With TPSS, we obtain for Au (C2/m) a calculated electronic band gap of 0.00 eV. In the lab, Au (phase not stated) shows a band gap of 0 eV (a metal, no gap).
Calculations on ordered Ba₀.₅Sr₀.₅HfO₃ (P4/mmm, tetragonal) with GGA-PBE yield a calculated electronic band gap of 3.63 eV.
Calculations on titanium(IV) oxide-II with HSEsol yield a calculated electronic band gap of 4.14 eV. Measurements on TiO2 (Pbcn) find a band gap of 3.18 eV (powder, nanostructure, valence-loss EELS and UV-VIS diffuse reflectance).
With HSE06@PBE, we obtain for Cd4SSe2Te (Pm) (-0.75% uniaxial strain along [010]) a calculated electronic band gap of 0.92 eV.
With rev-vdW-DF2, we obtain for ordered W₀.₅Mo₀.₅Se₀.₅S₀.₅Te (P3m1, trigonal) (uniaxial strain ∥ [11-20]: +1.6%, transverse dimensions constant) a calculated electronic band gap of 0.44 eV.
With PBE0@PBE, we obtain for RbO₄Cl (F-43m, cubic) a calculated electronic band gap of 7.79 eV.
With DFT-LDA, we obtain for TiSi3O8 (P3) (on the lattice of GeSi3O8) a calculated electronic band gap of 4.34 eV.
Calculations on In2AlN3 (Immm) with HSE06 hybrid DFT yield a calculated electronic band gap of 1.98 eV.
Calculations on AlYLa₂O₆ (R-3, rhombohedral) with DFT-LDA yield a calculated electronic band gap of 4.36 eV.
Calculations on SnZrBa₂Se₆ (P4/mmm, tetragonal) with GGA-PBE yield a calculated electronic band gap of 0.00 eV.
Calculations on scandium orthoaluminate (R3m, rhombohedral) (uniaxial strain ∥ [11-20]: +2%, transverse dimensions constant) with rev-vdW-DF2 yield a calculated electronic band gap of 4.03 eV.
With DFT-LDA, we obtain for SrAl2HfO6 (R32) (at 4 GPa) a calculated electronic band gap of 3.81 eV.
Calculations on α-stannous selenide with GW (G0W0 from PBE) yield a calculated electronic band gap of 0.91 eV. In experiments on SnSe (Pnma), the band gap is 0.9 eV (Pnma, indirect).
With HSE06@PBE, we obtain for ordered CdGe₀.₅Si₀.₅O₃ (R3, rhombohedral) a calculated electronic band gap of 3.36 eV.
With PBE+D3(BJ), we obtain for CdSnO₂ (P4mm, tetragonal) (using the SnMgO₂ cell parameters) a calculated electronic band gap of 0.42 eV.
Calculations on AgCuAu₂Na₁₂O₈ (Amm2, orthorhombic) with HSE06 hybrid DFT yield a calculated electronic band gap of 2.95 eV.
With HSE06 hybrid DFT, we obtain for Mn₂Y₂N₃Cl₃ (P-6m2, hexagonal) a calculated electronic band gap of 0.00 eV.
Calculations on TiAl₂SrO₆ (P4/mmm, tetragonal) (using the SrAl₂HfO₆ cell parameters) with PBE+U yield a calculated electronic band gap of 0.59 eV.
With GGA-PBE, we obtain for Ni2ReSn (Fm-3m) (on the lattice of Ni2MnSn) a calculated electronic band gap of 0.00 eV.
Calculations on SrBaTi2O6 (Pmm2) with SCAN yield a calculated electronic band gap of 2.23 eV. As measured, Ba0.5Sr0.5TiO3 (alloy, Pm-3m) has an optical gap of 3.05 eV (film, spin-coated at 5500 rpm on Si(100), annealed 850 C, reflectance Tauc plot).
Calculations on InBa₂SbS₅ (Cmc2₁, orthorhombic) with HSE06@PBE yield a calculated electronic band gap of 1.82 eV.
With optB88-vdW, we obtain for MoSTe (R3m, rhombohedral) a calculated electronic band gap of 0.46 eV.
Calculations on ordered W₀.₅Mo₀.₅S₀.₇₅Se₁.₂₅ (P3m1, trigonal) (ε_biax = +1.6% in the (0001) plane) with GGA-PBE yield a calculated electronic band gap of 0.31 eV.
With PBE0, we obtain for half-Heusler PtLuSb (F-43m, cubic) a calculated electronic band gap of 1.30 eV.
With GGA-PBEsol, we obtain for an isolated sheet of ordered NbSe₁.₅S₀.₅ (strained +2.25% along both in-plane axes) a calculated electronic band gap of 0.00 eV.
Calculations on NiIrGe₂ (Pmn2₁, orthorhombic) (ε_biax = -2% in the (001) plane) with GGA-PBEsol yield a calculated electronic band gap of 0.00 eV.
With GW (G0W0 from PBE), we obtain for CuAu-ordered GaP₀.₅As₀.₅ (using the Al₂PAs cell parameters) a calculated electronic band gap of 1.55 eV. Experiment gives unstrained GaP0.5As0.5 (alloy, F-43m) a band gap of 2.0 eV (300 K).
With GGA-PBEsol, we obtain for AlIn₂P₂Sb (Imm2, orthorhombic) (uniaxial strain ∥ [001]: +2%, transverse dimensions constant) a calculated electronic band gap of 0.16 eV.
With r2SCAN+rVV10, we obtain for GaCu₃Ni₃Li (Amm2, orthorhombic) a calculated electronic band gap of 0.00 eV.
With mBJ, we obtain for ordered Cd₀.₂Zn₀.₈S (I-4m2, tetragonal) a calculated electronic band gap of 3.46 eV. Experiment gives Cd0.2Zn0.8S (alloy, F-43m) a band gap of 3.25 eV (film, 190 nm, optical absorption).
Calculations on AlB₃As₄ (Imm2, orthorhombic) with HSE03 yield a calculated electronic band gap of 0.00 eV.
Calculations on TaTe4 (P4/mcc) with HSE03 yield a calculated electronic band gap of 0.00 eV. Experimentally, it has a band gap of 0 eV (metallic, no gap).